Task: estimate the PW91 result for CuAl2 (Fm-3m, #225) (at 20 GPa).
Answer: cell volume per atom 13.9 Å³ per atom
Measurements on CuAl2 (I4/mcm) at ambient pressure find a volume of 14.96 Å³/atom (diffraction).

Q: What does GGA-PBEsol give for MgCd3Se3Te (P3m1, #156) (+1% uniaxial strain along [11-20])?
A: The cell volume per atom is 29.4 Å³ per atom.

Task: estimate the PET-MAD-S 1.6 (machine-learned potential) result for Cs2Te (Fm-3m).
Answer: cell volume per atom 59.3 Å³ per atom

Q: What does MACE-MPA-0 (machine-learned potential) give for Ca4KAsO3 (P-6m2, #187) (-1% biaxial strain in the (10-10) plane)?
A: The cell volume per atom is 23.9 Å³ per atom.